DFT results

Formula; Symmetry; System; Theory; Remark; Result; observed
Br3CCaGd2; I4_122; -; r2SCAN+rVV10; -; "largest atomic magnetic moment 7.03 μ_B; spontaneous magnetization 0.00 T; absolute spin polarisation at the Fermi level 0.0 %; energy by which FM order is favored over the best competing order -11 meV per magnetic atom"; -
Cd4NaSb3; R-3m; -; DFT-r2SCAN; -; magnetic moment 0.00 μB/atom; -
AuLuPt; F-43m; -; DFT-PBE; -; calculated bandgap energy 0.00 eV; -
MnCrO(AsO4); C2/c; -; DFT-r2SCAN; -; ΔEf -1.85 eV atom⁻¹; -
O3Rb2Si; Cmcm; -; DFT-HSE06; -; mean atomic volume 18.6 Å3/atom; O3Rb2Si (P21/c): volume 19.01 Å³/atom (diffraction)
C5Lu2Ni2Sc2; Pmm2; -; DFT-r2SCAN; -; "density ρ 7.48 g/cc; signed distance to the hull of all other phases (positive above) -10 meV/atom; cohesive energy per atom 6.36 eV atom⁻¹; density of states at the Fermi level 0.21 per eV per atom"; -
MnS4Y2; Cmc2_1; -; r2SCAN+rVV10; -; mean atomic volume 21.3 Å3/atom; -
MgP2PbSe6; R3; -; DFT-HSE06; -; calculated smallest direct gap 2.78 eV; -
Cl3H3NP; Cm; -; r2SCAN+D4; -; mean atomic volume 17.6 Å3/atom; -
Ba4O9Ta2; P321; no spin; DFT-r2SCAN; -; ΔEf -3.21 eV atom⁻¹; -
Mg2N2Zn; P6_3/mmc; -; DFT-HSE06; -; ΔEf -0.53 eV atom⁻¹; -
Co3MnS8; R-3; -; DFT-r2SCAN; -; "largest atomic magnetic moment 4.14 μ_B; spontaneous magnetization 0.51 T; absolute spin polarisation at the Fermi level 100 %; energy by which FM order is favored over the best competing order 35 meV per magnetic atom"; -
GdRbS4; P4/nbm; -; DFT-r2SCAN; -; magnetic moment 0.00 μB/atom; -
Nb2CBr2; R-3m; -; r2SCAN+rVV10; -; ΔEf -0.94 eV atom⁻¹; -
Mg3Ni2Sb; Fd-3m; -; DFT-r2SCAN; -; mean atomic volume 16.9 Å3/atom; -
Ti2MnGa; P4/mmm; -; DFT-r2SCAN; -; mean atomic volume 14.2 Å3/atom; -
Ca2O4V; Cmce; -; DFT-PBEsol; -; "energy width W of the d bands nearest the Fermi level 2.07 eV; t_max (frontier d bands) 0.316 eV; number of dimensions spanned by the strong hopping paths 2; variation in orbital energy among the frontier d orbitals 0.19 eV"; -
NiO3Rh; R3c; -; DFT-r2SCAN; -; ΔEf -1.02 eV atom⁻¹; -
CsCl-type AgCl; -; -; DFT-HSE06; -; calculated bandgap energy 2.00 eV; AgCl (face-centred cubic, Fm-3m): band gap 3.3 eV
CsF3V; P6_3/mmc; -; r2SCAN+U; -; "largest atomic magnetic moment 2.21 μ_B; spontaneous magnetization 0.00 T; energy by which FM order is favored over the best competing order -120 meV per magnetic atom"; -
CuLi2Si2; R-3m; -; a learned potential, on a structure that the potential relaxed and DFT didn't; -; "MLIP-relaxed volume (no DFT relaxation) 13.07 Å3/atom; ΔEf with both energy and relaxation from an ML potential instead of DFT -0.021 eV atom⁻¹; machine-learned force field energy above the hull of competing phases (MLFF-optimised geometry, not optimised by DFT) 179 meV/atom"; -
FeNi2Sn2Ti2; I-42d; -; DFT-PBE; -; mean atomic volume 15.8 Å3/atom; -
Cu2FeS4Si; P-4m2; -; DFT-r2SCAN; -; "largest atomic magnetic moment 3.36 μ_B; spontaneous magnetization 0.00 T; absolute spin polarisation at the Fermi level 0.0 %; energy by which FM order is favored over the best competing order -252 meV per magnetic atom"; Cu2FeS4Si (Pmn21): ordered moment 2.9 μB (for Fe, give or take 0.1, at 2 K, by neutron diffraction, on a powder)
FeO; Immm; -; r2SCAN+U; the magnetic order is undecided; magnetic moment 0.00 μB/atom; -